DFT results

Task: estimate the HISS result for Ti2PtAu (Cmmm).
Answer: theoretical band gap 0.00 eV

Q: What does PET-OMat-S (machine-learned potential) give for c-Zr3N4 (biaxial ε∥ = +1%, (001) plane)?
A: The volume is 11.3 Å³ per atom.
Measurements on unstrained Zr3N4 (I-43d) find a volume of 10.94 Å³/atom (diffraction).